1. NaAgClBr (space group R3m): PBEsol elastic constant C13 27.65 GPa, elastic constant C33 42.48 GPa, elastic constant C44 10.94 GPa
2. Pb4SSe3 (space group I4/mmm): PBEsol energy relative to the Pmm2 order 0.291 meV/atom
3. HfZr2Nb2N5 (space group R3m), -1.6% biaxial strain in the (0001) plane: r2SCAN volume 11 Å³/atom
4. MgZn2O3 (space group Imm2), +0.8% equibiaxial strain in (001): LDA calculated smallest direct gap 1.696 eV [lab value: MgZn2O3 (alloy, P63mc): band gap 3.99 eV (film, optical transmission)]
5. HfTiO4 (space group P4/mmm): PBE0 calculated smallest direct gap 3.722 eV
6. PdAu (space group R-3m), +2.25% equibiaxial strain in (0001): BLYP calculated band gap 0.0 eV
7. Heusler Ni2MnIn: AM05 volume 13 Å³/atom [lab value: volume 13.96 Å³/atom (diffraction)]
8. V3S2 (space group R32), at the lattice parameters of Ni3S2: PBE density of states within about 0.2 eV of the Fermi level 1.038 states/eV per atom, Drude plasma energy (mean over directions) 3.202 eV, Drude plasma energy (in the basal plane) 2.808 eV, Drude plasma energy (along c) 3.872 eV, resistivity times mean free path, ρλ (mean over directions) 11.23 10⁻¹⁶ Ω m², resistivity times mean free path, ρλ (in the basal plane) 14.43 10⁻¹⁶ Ω m²
9. AlB7P8 (space group Pmm2): rev-vdW-DF2 volume 17 Å³/atom
10. In2GaSb3 (space group I-4m2): PET-OMat-S (machine-learned potential) formation energy -0.1 eV/atom
11. ScVSiGe (space group Pmc2_1), biaxially strained by -2.4% in the (100) plane, cell otherwise fixed: PBEsol density of states within about 0.2 eV of the Fermi level 0.347 states/eV per atom, energy relative to the unstrained cell 17.79 meV/atom, mean in-plane stress, positive in tension -7.965 GPa
12. NbZrSi2O8 (space group I-4m2), +3% biaxial strain in the (110) plane, other dimensions held: PBEsol mean distance to the nearest neighbour 1.743 Å, shortest distance from Zr to its first shell of neighbours 2.182 Å, longest distance from Zr to its first shell of neighbours 2.286 Å
13. TiMo3N4 (space group P-3m1): LAK density of states within about 0.2 eV of the Fermi level 0.418 states/eV per atom
14. lead titanate (space group R3m): LDA lowest optical phonon at the zone centre (negative if imaginary) 51.86 cm⁻¹
15. Sr2HfMnO6 (space group P4/mmm): RPBE (remark: not the ground state) magnetic moment 0.3 μB/atom
16. SiGe5N8 (space group Pm), +1% biaxial strain in the (001) plane: PBE mean in-plane stress, positive in tension 3.398 GPa
17. PZT 50/50 (space group P4mm): MACE-MPA-0 (machine-learned potential) volume 14 Å³/atom
18. half-Heusler YNiBi, +3% equibiaxial strain in (001): r2SCAN+rVV10 volume 23 Å³/atom
19. zinc germanium nitride (space group P-6m2): PET-OMat-S (machine-learned potential) (remark: doubtful: it includes the strain energy of another functional's geometry) formation energy 0.7 eV/atom
20. D03 LaMg3: PBE density of states within about 0.2 eV of the Fermi level 0.517 states/eV per atom, mean Fermi velocity 5.489 10⁵ m/s
21. K2Ni2Sn2O7 (space group P-31m): PBE+U formation energy -1.7 eV/atom
22. lanthanum hexaboride (space group Pm-3m), at p = 5 GPa: PET-MAD-S 1.6 (machine-learned potential) (remark: without LO-TO splitting) highest zone-center phonon 1110 cm-1 [lab value: LaB6 (Pm-3m) at ambient pressure: highest zone-centre phonon 1256 cm⁻¹ (single crystal, A1g mode, highest of the Raman-active modes, Raman scattering)]
23. Cr3SnO8 (space group C2/m): r2SCAN (remark: doubtful: it includes the strain energy of another functional's geometry) formation energy -2.0 eV/atom
24. Nb2WMoS6Se2, atomically thin sheet, strained -0.75% along both in-plane axes: PBEsol density of states within about 0.2 eV of the Fermi level 0.570 states/eV per atom, energy relative to the unstrained cell 1.856 meV/atom, mean in-plane stress, positive in tension -1.159 N/m